Calculated properties

| crystal | symmetry | system | functional | remark | result | measured |
|---|---|---|---|---|---|---|
| rhombohedral Zr₃V₂CN₄ | R-3m | - | PET-OMat-S (machine-learned potential) | - | elastic constant C44 144.4 GPa; ν (Hill average) 0.264; polycrystalline P-wave velocity 7.822 km s⁻¹; transverse wave speed cT in a polycrystalline solid 4.429 km s⁻¹; ΘD (elastic) 661.3 K | - |
| Au3Zn | Pm-3m | - | DFT (PBEsol) | - | elastic constant C44 31.11 GPa; ν (Hill average) 0.434; polycrystalline P-wave velocity 3.354 km s⁻¹; transverse wave speed cT in a polycrystalline solid 1.147 km s⁻¹; ΘD (elastic) 153.3 K | - |
| cubic ordered Zn₀.₂₅Cd₀.₇₅Se | P-43m | - | DFT (PBEsol) | - | elastic constant C44 25.53 GPa; ν (Hill average) 0.353; polycrystalline P-wave velocity 3.749 km s⁻¹; transverse wave speed cT in a polycrystalline solid 1.788 km s⁻¹; ΘD (elastic) 200.7 K | - |
| rhombohedral Co₂PtNi₂ | R-3m | - | PET-OMat-S (machine-learned potential) | - | elastic constant C44 83.69 GPa | - |
| cubic NbNiSi | F-43m | - | DFT-LDA | - | elastic constant C44 85.68 GPa; ν (Hill average) 0.324; polycrystalline P-wave velocity 6.822 km s⁻¹; transverse wave speed cT in a polycrystalline solid 3.479 km s⁻¹; ΘD (elastic) 475.9 K | - |
| tetragonal AgO₄I | I-42m | - | MACE-MPA-0+D3(BJ) (machine-learned potential) | - | elastic constant C44 6.05 GPa; ν (Hill average) 0.349 | - |
| In2PSb | P-4m2 | - | DFT (PBE) | doubtful | elastic constant C44 30.02 GPa; ν (Hill average) 0.297; Vickers hardness (empirical model) 3.339 GPa; polycrystalline P-wave velocity 3.862 km s⁻¹; transverse wave speed cT in a polycrystalline solid 2.076 km s⁻¹; ΘD (elastic) 219.8 K | - |
| tetragonal MnFePdNi₅ | P4/mmm | - | PET-OMat-S (machine-learned potential) | - | elastic constant C44 122.8 GPa; ν (Hill average) 0.240; polycrystalline P-wave velocity 5.238 km s⁻¹; transverse wave speed cT in a polycrystalline solid 3.065 km s⁻¹; ΘD (elastic) 445.0 K | - |
| tetragonal Ba₂ZrSnSe₆ | P4/mmm | - | MACE-MPA-0 (machine-learned potential) | - | elastic constant C44 4.64 GPa | - |
| cubic ordered Ge₀.₅Sn₀.₅ | Fm-3m | - | DFT (PBEsol) | - | elastic constant C44 7.73 GPa; ν (Hill average) 0.359; polycrystalline P-wave velocity 3.684 km s⁻¹; transverse wave speed cT in a polycrystalline solid 1.727 km s⁻¹; ΘD (elastic) 202.9 K | - |
| tetragonal Y₂Lu₅GaN₈ | P4/mmm | - | DFT (PBEsol) | - | elastic constant C44 131.8 GPa; ν (Hill average) 0.200; polycrystalline P-wave velocity 6.027 km s⁻¹; transverse wave speed cT in a polycrystalline solid 3.692 km s⁻¹; ΘD (elastic) 515.7 K | - |
| tetragonal ordered Mg₂Sn₀.₅Ge₀.₅ | P4/mmm | - | SevenNet-l3i5 (machine-learned potential) | - | elastic constant C44 16.87 GPa; ν (Hill average) 0.347; polycrystalline P-wave velocity 4.488 km s⁻¹; transverse wave speed cT in a polycrystalline solid 2.172 km s⁻¹; ΘD (elastic) 251.2 K | - |
| trigonal MgGeN₂ | P3m1 | - | RPBE | - | elastic constant C44 51.42 GPa | - |
| tetragonal Ti₂CN | P4/mmm | on the lattice of Zr2CN | SevenNet-0 (machine-learned potential) | - | elastic constant C44 90.35 GPa; ν (Hill average) 0.201; polycrystalline P-wave velocity 6.587 km s⁻¹; transverse wave speed cT in a polycrystalline solid 4.030 km s⁻¹; ΘD (elastic) 566.9 K | unstrained Ti2CN (alloy, Fm-3m): Poisson's ratio = 0.17 (sound velocity) |
| LiPb2ReO6 | Fm-3m | - | r2SCAN meta-GGA | - | elastic constant C44 57.41 GPa; ν (Hill average) 0.326; polycrystalline P-wave velocity 4.181 km s⁻¹; transverse wave speed cT in a polycrystalline solid 2.127 km s⁻¹; ΘD (elastic) 306.4 K | - |
| rhombohedral Mg₂Cu₃Au | R-3m | - | EAM (force field) | doubtful: it relaxed to a cell whose proportions differ from the given one's by over 8% | elastic constant C44 33.21 GPa | - |
| trigonal MgGeNBi | P3m1 | - | DFT (PBEsol) | - | elastic constant C44 -1.51 GPa | - |
| tetragonal CsGeBrI₂ | P4/mmm | on the lattice of CsGeClI2 | DFT (PBEsol) | - | elastic constant C44 11.66 GPa; ν (Hill average) 0.271; polycrystalline P-wave velocity 3.129 km s⁻¹; transverse wave speed cT in a polycrystalline solid 1.754 km s⁻¹; ΘD (elastic) 175.5 K | - |
| rhombohedral ZnGeN₂ | R3m | - | PBE+D3(BJ) | - | elastic constant C44 67.97 GPa | - |
| trigonal ScAlGaN₃ | P3m1 | - | PET-OMAD-S (machine-learned potential) | - | elastic constant C44 120.9 GPa; ν (Hill average) 0.241; polycrystalline P-wave velocity 8.846 km s⁻¹; transverse wave speed cT in a polycrystalline solid 5.168 km s⁻¹; ΘD (elastic) 802.0 K | - |
| trigonal BiPTe₂ | P3m1 | on the lattice of BiAsTe2 | MACE-MPA-0+D3(BJ) (machine-learned potential) | - | elastic constant C44 18.14 GPa; ν (Hill average) 0.320 | - |
| trigonal In₄TeSeS₂ | P3m1 | - | PBE+D3(BJ) | - | elastic constant C44 9.92 GPa | - |
| rhombohedral CaZnO₂ | R3m | - | SevenNet-l3i5 (machine-learned potential) | - | elastic constant C44 11.97 GPa; ν (Hill average) 0.396 | - |
| tetragonal ZrWSe₈ | P422 | - | PET-OMat-S (machine-learned potential) | - | elastic constant C44 26.90 GPa | - |